{"compound": "Li3WCo4O8", "space_group": "C2/m", "method": "PBE+U", "average volume per atom [Å³/atom]": 9.8}
{"compound": "MgCdZn2Te4", "space_group": "#156", "method": "SevenNet-l3i5 (machine-learned potential)", "average volume per atom [Å³/atom]": 32.6}
{"compound": "Pb5S3Te2", "space_group": "I-4m2", "method": "PET-OMat-S (machine-learned potential)", "average volume per atom [Å³/atom]": 41.0}
{"compound": "ZrCl3", "space_group": "#193", "system": "(0001) plane strained biaxially by +0.8%", "method": "rev-vdW-DF2", "average volume per atom [Å³/atom]": 26.9, "measured": "unstrained ZrCl3 (C2/m): volume 40.84 Å³/atom (diffraction)"}
{"compound": "MgZnO2", "space_group": "#166", "method": "PET-OMat-S (machine-learned potential)", "average volume per atom [Å³/atom]": 9.9}
{"compound": "W2Mo2Se5Te3", "space_group": "P3m1", "method": "PBE+D3(BJ)", "average volume per atom [Å³/atom]": 21.4}
{"compound": "Ti4S5Se3", "space_group": "#156", "system": "P3m1 ordering, 25% unlike pairs", "method": "GFN1-xTB (tight binding)", "remark": "doubtful: it relaxed to a cell whose proportions differ from the given one's by over 8%", "average volume per atom [Å³/atom]": 17.8}
{"compound": "Y2Al2BN5", "space_group": "#160", "method": "PET-MAD-S 1.6 (machine-learned potential)", "average volume per atom [Å³/atom]": 12.6}
{"compound": "GeZrSi2O8", "space_group": "#82", "method": "MACE-MPA-0 (machine-learned potential)", "average volume per atom [Å³/atom]": 9.9}
{"compound": "LuBa2Cu3O6", "space_group": "#123", "method": "DFT-PBEsol", "average volume per atom [Å³/atom]": 14.2, "measured": "volume 14.55 Å³/atom (diffraction)"}
{"compound": "In2GaAlS6", "space_group": "#187", "method": "DFT-PBEsol", "average volume per atom [Å³/atom]": 20.6}
{"compound": "Ca2MoFeSi2", "space_group": "P-4m2", "system": "at 6 GPa", "method": "DFT-PBEsol", "average volume per atom [Å³/atom]": 18.1}
{"compound": "Sc5YN6", "space_group": "#12", "system": "ε_[100] = +1%, uniaxial", "method": "DFT-PBEsol", "average volume per atom [Å³/atom]": 11.8}
{"compound": "Hg2ZnTe3", "space_group": "#44", "method": "MACE-MPA-0 (machine-learned potential)", "average volume per atom [Å³/atom]": 34.5}
{"compound": "Zr2CB", "space_group": "#123", "method": "MACE-MPA-0 (machine-learned potential)", "average volume per atom [Å³/atom]": 14.0}
{"compound": "ferruccite (NaBF4)", "space_group": "#63", "method": "DFT-PBE", "average volume per atom [Å³/atom]": 12.6, "measured": "volume 12.11 Å³/atom (diffraction)"}